First-principles data

half-Heusler TiCoSb (space group F-43m, no. 216), -0.75% biaxial strain in the (001) plane by PBEsol (remark: without LO-TO splitting) → highest optical phonon frequency at Γ 271 cm⁻¹ [experimental value: unstrained TiCoSb (half-Heusler, F-43m): highest zone-centre phonon = 264 cm⁻¹ (300 K, Raman spectroscopy)]
Ba₂TlTaO₆ (barium thallium tantalum oxide) (space group Fm-3m, no. 225), on the lattice of Ra2TlTaO6 by r2SCAN (remark: without LO-TO splitting) → highest optical phonon frequency at Γ 773 cm⁻¹
LiCa₂AgF₆ (lithium calcium silver fluoride) (space group R3, no. 146) by r²SCAN+D4 (remark: without LO-TO splitting) → highest optical phonon frequency at Γ 427 cm⁻¹
PbRhF₆ (lead rhodium fluoride) (space group R-3, no. 148) by SevenNet-l3i5 (machine-learned potential) (remark: without LO-TO splitting) → highest optical phonon frequency at Γ 498 cm⁻¹
ordered TiTa₀.₅Nb₀.₅Cu₄ (space group C2/m, no. 12), +2% biaxial strain in the (010) plane by PBEsol (remark: without LO-TO splitting) → highest optical phonon frequency at Γ 310 cm⁻¹
CdSbO2F (space group P21/m) by HSE06+D3(BJ) (remark: without LO-TO splitting) → highest optical phonon frequency at Γ 692 cm⁻¹
YZr₂N₃ (yttrium zirconium nitride) (space group I4/mmm, no. 139), -0.5% biaxial strain in the (001) plane by r2SCAN (remark: without LO-TO splitting) → highest optical phonon frequency at Γ 496 cm⁻¹
intermetallic ZrMoZn₆ (space group P4/mmm, no. 123) by HISS (remark: without LO-TO splitting) → highest optical phonon frequency at Γ 227 cm⁻¹
intermetallic TaAu₅ (space group C2/m, no. 12), +1.5% biaxial strain in the (001) plane by r2SCAN (remark: without LO-TO splitting) → highest optical phonon frequency at Γ 153 cm⁻¹
CdB₂SiO₆ (space group R-3, no. 148) by r2SCAN (remark: without LO-TO splitting) → highest optical phonon frequency at Γ 1263 cm⁻¹
intermetallic TiCuAl (space group Imma, no. 74) by EAM (force field) (remark: without LO-TO splitting) → highest optical phonon frequency at Γ 429 cm⁻¹
ordered Cs₁.₅Na₁.₅P (space group R-3m, no. 166) by r2SCAN (remark: without LO-TO splitting) → highest optical phonon frequency at Γ 299 cm⁻¹
BaMnGa2Ge (space group P4/mmm) by WC (remark: without LO-TO splitting) → highest optical phonon frequency at Γ 337 cm⁻¹
BaSrCaMoO6 (space group F-43m) by r2SCAN (remark: without LO-TO splitting) → highest optical phonon frequency at Γ 833 cm⁻¹
intermetallic Co₃Ag₂Ni₃ (space group P3m1, no. 156) by r2SCAN (remark: without LO-TO splitting) → highest optical phonon frequency at Γ 292 cm⁻¹
ordered AgIn₀.₅Ga₀.₅Se₀.₅Te₁.₅ (space group P1, no. 1), at 6 GPa by HSE06 (remark: doubtful: this method may have relaxed the cell to another structure than the given one; without LO-TO splitting) → highest optical phonon frequency at Γ 262 cm⁻¹
Fe₃Pt₃Sb₂As (space group P-6, no. 174), on the lattice of Fe3Ni3Sb2As by PET-OMat-S (machine-learned potential) (remark: without LO-TO splitting) → highest optical phonon frequency at Γ 355 cm⁻¹
intermetallic LaIr₅Al₂ (space group I4/mmm, no. 139) by PET-OMat-S (machine-learned potential) (remark: without LO-TO splitting) → highest optical phonon frequency at Γ 354 cm⁻¹
Li₄OCl₂ (space group I4/mmm, no. 139) by PBEsol (remark: without LO-TO splitting) → highest optical phonon frequency at Γ 618 cm⁻¹
In3Al3P2As4 (space group P3m1) by HSE06 (remark: without LO-TO splitting) → highest optical phonon frequency at Γ 440 cm⁻¹
ordered In₀.₇₅Ga₀.₂₅Se₀.₅S₀.₅ (space group R3m, no. 160), +3% uniaxial strain along [11-20] by optB88-vdW (remark: without LO-TO splitting) → highest optical phonon frequency at Γ 273 cm⁻¹
PbZn₃Se₂STe (space group Cm, no. 8), on the lattice of CdZn3Se2STe by HSE06 (remark: without LO-TO splitting) → highest optical phonon frequency at Γ 288 cm⁻¹
PtSb₂ (platinum antimonide) (space group Fm-3m, no. 225) by HSE03 (remark: without LO-TO splitting) → highest optical phonon frequency at Γ 130 cm⁻¹ [experimental value: PtSb2 (Pa-3): highest zone-centre phonon = 202 cm⁻¹ (single crystal, 295 K, far-infrared reflectivity)]
ordered Si₀.₅Ge₀.₁₂₅Sn₀.₃₇₅ (space group P2, no. 3), -1.2% uniaxial strain along [001] by r2SCAN (remark: without LO-TO splitting) → highest optical phonon frequency at Γ 423 cm⁻¹
LaYBi2 (space group R-3m), -0.5% biaxial strain in the (10-10) plane by PBEsol (remark: without LO-TO splitting) → highest optical phonon frequency at Γ 159 cm⁻¹
Sn₆S₅Se (space group C2/m, no. 12) by r2SCAN (remark: without LO-TO splitting) → highest optical phonon frequency at Γ 209 cm⁻¹
intermetallic LaIrSn₃ (space group I4mm, no. 107) by r2SCAN (remark: without LO-TO splitting) → highest optical phonon frequency at Γ 216 cm⁻¹
ordered BaMg₀.₅Cd₁.₅Ge₂ (space group C222, no. 21) by PET-OMAD-S (machine-learned potential) (remark: without LO-TO splitting) → highest optical phonon frequency at Γ 234 cm⁻¹
intermetallic Ti₂Cr (space group Cmcm, no. 63), at 8 GPa by r2SCAN (remark: without LO-TO splitting) → highest optical phonon frequency at Γ 291 cm⁻¹
B₄PAs₂Sb (space group R3m, no. 160), -0.5% biaxial strain in the (11-20) plane by r2SCAN (remark: without LO-TO splitting) → highest optical phonon frequency at Γ 791 cm⁻¹
SrRhSi3 (space group I4mm) by PET-OMAD-S (machine-learned potential) (remark: without LO-TO splitting) → highest optical phonon frequency at Γ 337 cm⁻¹
ordered Ga₀.₇₅Al₀.₂₅As₀.₇₅Sb₀.₂₅ (space group R3m, no. 160) by PET-OMat-S+D3(BJ) (machine-learned potential) (remark: without LO-TO splitting) → highest optical phonon frequency at Γ 343 cm⁻¹